DFT results

With HSE06, we obtain for the (100) surface of Mg2SnO4 (Pbam) (10.4 Å film) an ionization potential (IP) of 7.7 eV.
Calculations on a (010)-oriented surface of ordered Ga0.2Al0.8As (Imm2) (10.1-Å-thick slab) with PBE yield an ionization potential (IP) of 5.2 eV.
Calculations on a (110)-oriented surface of chalcopyrite AGS (10.2-Å-thick slab) with HSE06+D3(BJ)-ATM yield an ionization potential (IP) of 6.7 eV.
Calculations on a (11-20)-oriented surface of ordered In0.5Ga0.5Sb (P3m1) (8.9-Å-thick slab) with PBE+D3(BJ) yield an ionization potential (IP) of 4.6 eV.
Calculations on a (010)-oriented surface of ordered Cd0.25Mg0.75O (Cm) (8.4-Å-thick slab) with PBE yield an ionization potential (IP) of 5.6 eV.
With LDA, we obtain for a two-dimensional crystal of Sn3S4Se2 (Cm) (2 ML) (remark: doubtful) an ionization potential (IP) of 6.1 eV.
With r2SCAN, we obtain for a (100)-oriented surface of ordered Ga0.8Al0.2P (I-4m2) (3.9-Å-thick slab) an ionization potential (IP) of 5.9 eV.
With LDA, we obtain for a two-dimensional crystal of 1T-platinum(IV) selenide (P-3m1) (2 ML) an ionization potential (IP) of 5.1 eV.
In the lab, WS2 (R3m) shows an ionisation energy of 5.74 eV (film, 1 layer). With r2SCAN, we obtain for a two-dimensional crystal of 3R-tungsten disulphide (R3m) (2 ML) (remark: doubtful) an ionization potential (IP) of 5.4 eV.
Calculations on the (100) surface of β-Ga2O3 (C2/m) (18.2 Å film) with HSE06@PBE yield an ionization potential (IP) of 8.4 eV.
With rev-vdW-DF2, we obtain for a two-dimensional crystal of Bi3SbS2Te4 (Cm) (2 ML) (remark: doubtful) an ionization potential (IP) of 5.1 eV.
Measurements on AlN (P63mc) find an ionisation energy of 9.5 eV (air-exposed epitaxial film, unchanged after sputter and anneal, synchrotron ARUPS). With MS2, we obtain for a (10-10)-oriented surface of layered hexagonal aluminium nitride (11.4-Å-thick slab) an ionization potential (IP) of 4.7 eV.